First-principles data

We ran DFT-PBE on GaAlN₂ (P3m1, #156) and found that its CBM effective mass is 0.23 m0.

When CuGaSi (P4/nmm, #129) (-1.5% biaxial strain in the (001) plane) is calculated with WC, the calculated energy gap is 0.00 eV.

We ran PET-OMat-S (machine-learned potential) on an atomically thin sheet of WTe₂ and found that its average in-plane Young's modulus of the sheet is 79.80 N/m.

When TiTaNbN₃ (Pmm2, #25) (+2% uniaxial strain along [001]) is calculated with DFT-PBEsol, the a-axis length is 2.892 Å, the b lattice parameter is 8.392 Å, the cell length c is 5.145 Å, the mass density is 9.675 g/cm³, the average nearest-neighbor distance is 2.186 Å and the shortest bond length from Ta to its first coordination sphere is 2.186 Å.

When Ti₂VS₄Se₂ (P3m1, #156) is calculated with DFT (r2SCAN), the total magnetic moment per atom is 0.11 μB/atom.

When Lu2ScTl9 (P-3m1) is calculated with DFT-PBE, the volume per atom is 26.5 Å^3/atom.

When ScGe₂SbSe₅ (P3m1, #156) is calculated with DFT (LDA), the CBM effective mass is 0.60 m0.

When B₄N₃Sb (P6̄m2, #187) is calculated with PET-OMat-S+D3(BJ) (machine-learned potential) (remark: doubtful: it relaxed to a cell whose proportions differ from the given one's by over 8%), the enthalpy of formation is 1.17 eV atom⁻¹.

When CoNiGeSi (P2₁, #4) is calculated with SevenNet-0 (machine-learned potential), the volume per atom is 11.8 Å^3/atom.

When Hf₂Ti₃SiCN₃ (Imm2, #44) (at 4.5 GPa) is calculated with DFT-PBEsol, the maximum first-shell bond length around carbon is 2.245 Å and the (V − V_0)/V_0 is -2.959 %.

When Pb₂ScNbO₆ (P4/mmm, #123) is calculated with DFT (r2SCAN), the volume per atom is 13.5 Å^3/atom.

We ran DFT-PBE on ScIn₂AlN₄ (Cm, #8) and found that its CBM effective mass is 0.20 m0.

When Sc₆FeTe₂ (P6̄2m, #189) is calculated with DFT-PBEsol, the a-axis length is 7.620 Å, the cell length c is 3.737 Å, the mass density is 5.133 g/cm³ and the average nearest-neighbor distance is 2.791 Å. In experiments on Sc6FeTe2 (P-62m), a = 7.683 Å (polycrystal, 295 K, powder X-ray diffraction).

We ran LDA (VWN) on Na₂CuCl₃ (P3̄m1, #164) (at 6 GPa) and found that its calculated energy gap is 2.13 eV.

When CaH₁₂O₆Br₂ (P321, #150) (-0.5% uniaxial strain along [0001]) is calculated with DFT-PBEsol, the ⟨ε_⊥⟩ is 0.109 %.

We ran DFT-PBE on LaMnSi (P4/nmm) (no spin) (remark: doubtful: it includes the strain energy of another functional's geometry) and found that its energy relative to the FM-initialized state is 167.0 meV per Mn atom.

When TaMoTe₄ (Pm, #6) is calculated with DFT (r2SCAN), the average DOS within approximately ±0.2 eV of the Fermi level is 0.524 states/eV per atom.

We ran DFT-PBE on In2GaP2As (Imm2) and found that its hole effective mass m_h* harmonically averaged over directions is 0.078 m0.

When Ga₄TeSeS₂ (P3m1, #156) is calculated with PBE+D3(BJ) (remark: doubtful), the mass density is 4.696 g/cm³.

We ran DFT (r2SCAN) on Al₂Rh (P4/mmm, #123) (on the lattice of Al2Cu) and found that its average nearest-neighbor distance is 2.491 Å and its mean distance between the rhodium site and the 8 closest atoms is 2.491 Å.

When Si₆O (P3̄1c, #163) is calculated with DFT-PBEsol, the mass density is 3.355 g/cm³, the average nearest-neighbor distance is 2.264 Å, the a-axis length is 5.084 Å, the cell length c is 8.160 Å and the average Si-site bond length (first coordination sphere) is 2.264 Å.

We ran DFT-PBEsol on TiVO₄ (I4₁md, #109) (+0.75% biaxial strain in the (001) plane) and found that its average DOS within approximately ±0.4 eV of the Fermi level is 0.346 states/eV per atom, its spin polarization near E_F is 79.13 %, its highest spin magnetic moment among all atomic sites is 0.938 Bohr magnetons, its energy relative to the unstrained structure is 1.206 meV/atom and its average in-plane stress (tensile positive) is 2.849 GPa.

We ran rigid-ion Morse (force field) on Ti₂SnO₆ (C2, #5) (+2% biaxial strain in the (001) plane, other dimensions held) (remark: doubtful) and found that its average in-plane stress (tensile positive) is 3.244 GPa.

When L10 MnGa (P4/mmm) (at 9 GPa) is calculated with DFT (LDA) (remark: without LO-TO splitting), the highest Γ-point phonon frequency is 312 cm⁻¹.

When InAl₃P₄ (Pm, #6) (at 0.5 GPa) is calculated with DFT (LDA) (remark: doubtful), the CBM effective mass is 0.31 m0.

When Fe₅Co₄Pt (P4/mmm, #123) is calculated with SevenNet-0 (machine-learned potential) (remark: doubtful: it relaxed to a cell whose proportions differ from the given one's by over 8%), the enthalpy of formation is -0.08 eV atom⁻¹.

We ran PBE+D3(BJ) on HfTi4S3Se7 (P3m1) (+2.4% biaxial strain in the (0001) plane) and found that its average DOS within approximately ±0.4 eV of the Fermi level is 0.268 states/eV per atom, its energy relative to the unstrained structure is 9.018 meV/atom and its average in-plane stress (tensile positive) is 3.177 GPa.

When an atomically thin sheet of Ge₂SeTe is calculated with DFT (LDA), the calculated E_g^dir is 0.495 eV.

We ran r2SCAN0 on ScAl₃N₄ (Pm3̄m, #221) (+3% uniaxial strain along [110]) and found that its calculated energy gap is 4.26 eV.

We ran SCAN on BaAl₂ZrO₆ (P4/mmm, #123) (on the lattice of BaAl2TiO6) and found that its hole effective mass m_h* harmonically averaged over directions is 1.879 m0.

When In₄P₂AsSb (Pmm2, #25) is calculated with DFT-PBE, the volume per atom is 29.6 Å^3/atom.

We ran SevenNet-0 (machine-learned potential) on NiAg (R3̄m, #166) and found that its Debye temperature from elastic constants is 279.2 K.